Computed values

* HfGeSi2O8 [P3]: r²SCAN calculated VBM–CBM gap 5.2 eV
* ScAu4As2 [P42/mnm]: HSE12s calculated VBM–CBM gap 0.0 eV
* Zr3S4SeTe [P3m1]: rev-vdW-DF2 calculated VBM–CBM gap 0.0 eV
* N [Cmcm], at 4.5 GPa: B1WC calculated VBM–CBM gap 8.2 eV; vs expt.: N2 (Pa-3): optical gap 8.5 eV (film, 6 K, VUV absorption)
* Cs6OSe2 [P-3m1], at p = 0.5 GPa: HSE06 calculated VBM–CBM gap 2.9 eV
* Mg5PdIn2 [I4/mmm], (001) in-plane biaxial strain of -0.5%: HSE06 calculated VBM–CBM gap 0.0 eV
* Tl2PbZn2S4 [C2/m]: mBJ calculated VBM–CBM gap 2.1 eV
* Pt5S8Se2 [P-3m1], +3% uniaxial strain along [1-100], other dimensions held: HSE06+D3 calculated VBM–CBM gap 1.0 eV
* TiSi2C3 [Cmc21]: PBEsol+DMFT calculated VBM–CBM gap 1.4 eV
* Li6PO5I [F-43m], (001) in-plane biaxial strain of +1%: DD-PBE0 calculated VBM–CBM gap 8.1 eV
* SbOCl (antimony oxychloride) [P4/nmm]: HSE06 calculated VBM–CBM gap 2.7 eV
* Ga4Si2TeSe [I-4], at p = 1 GPa: HSE12 calculated VBM–CBM gap 1.5 eV